Calculated properties

Formula & Symmetry & System & Functional & Theoretical min. direct gap [eV] & measured \\
\hline
AgAu2TeSe3Cl & Cm & - & TPSSh & 1.472 & - \\
monoclinic Mg3Zn3GeO8 & C2/m, #12 & - & B3LYP+SOC & 4.338 & - \\
SrZnOTe & P63mc & - & HISS & 3.254 & - \\
tetragonal rubidium hydrosulfide & I4/m, #87 & - & DFT-HSE06 & 4.374 & - \\
orthorhombic Tl2PdCl3Br & Amm2, #38 & +1.6% uniaxial strain parallel to [001] & TASK & 1.907 & - \\
tetragonal Sr4Sb2O & I4mm, #107 & +2% uniaxial strain parallel to [001] & DFT-HSE06 & 1.668 & - \\
monoclinic silicon carbide & C2/m, #12 & - & GFN1-xTB (tight binding) & 1.060 & SiC (3C, F-43m): smallest direct gap 6.0 eV (298 K) \\
orthorhombic calcium orthostannate & Pbam, #55 & under an applied pressure of 9 GPa & RS-DDH & 5.817 & Ca2SnO4 (Pbam) at ambient pressure: band gap 5.05 eV \\
rhombohedral LuAP & R3c, #161 & - & DFT-r2SCAN & 6.070 & - \\
tetragonal ordered GaP0.2As0.8 & I-4m2, #119 & - & DD-RSH-CAM & 1.584 & GaP0.2As0.8 (alloy, F-43m): band gap 1.62 eV (300 K) \\
monoclinic Au2HgSiS3Se & Cm, #8 & - & DFT-HSE06 & 1.571 & - \\
tetragonal barium selenate & I4_1/amd, #141 & keeping the SrSeO4 lattice & evGW@r²SCAN & 8.522 & - \\